Calculated properties

Crystal	Space group	measured	Theory	Result
KTaN2	Pna21	-	DFT-r2SCAN	mean atomic volume 19 A^3/atom
trigonal C3Ti2Zr	P-3m1	-	DFT-r2SCAN	formation energy from the elements -0.9 eV atom⁻¹
orthorhombic Dy2O3 (dysprosia)	Pbcn	Dy2O3 (Ia-3): bulk modulus 144 GPa (powder, sonic resonance)	DFT-r2SCAN	bulk modulus K 164 GPa
rhombohedral AlGaO3	R3c	-	G0W0 with the Bethe-Salpeter equation (from r2SCAN)	lowest zero-momentum exciton energy EX (G0W0/BSE) 6.63 eV
trigonal HgMnO6Te	P-31c	-	DFT-r2SCAN	elastic shear modulus 36 GPa; modulus of elasticity 100 GPa
monoclinic Ir3OsS3Sb3Te2	P21	-	DFT-HSE06	calculated min. direct gap 1.46 eV; calculated band gap in the presence of spin-orbit coupling 1.25 eV
monoclinic Ca2Ga2LaO8Y (100) surface	P21/m	-	DFT-r2SCAN	E_surf 1.3 J/m²
Ca4SnAs4	P-421c	-	DFT-HSE06	calculated E_gap 1.3 eV
ε-indium(III) sulfide	-	In2S3 (I41/amd): cohesive energy 3.45 eV per atom (heats of formation); In2S3 (β, I41/amd): density 4.63 g/cm³ (300 K)	r2SCAN+rVV10	density 4.91 g/cm3; formation energy ΔEcp relative to the most competing phases 9 meV per atom; cohesion energy 3.65 eV atom⁻¹
BiInTe	Pnma	-	DFT-HSE06	calculated min. direct gap 0.96 eV
trigonal Ca4Li4S5Si2	P-3m1	-	DFT-r2SCAN	mean atomic volume 20 A^3/atom
La47NbAl16	I4/mmm	-	DFT-PBEsol	density 6.35 g/cm3; formation energy ΔEcp relative to the most competing phases 35 meV per atom; DOS at the Fermi level 1.16 per eV per atom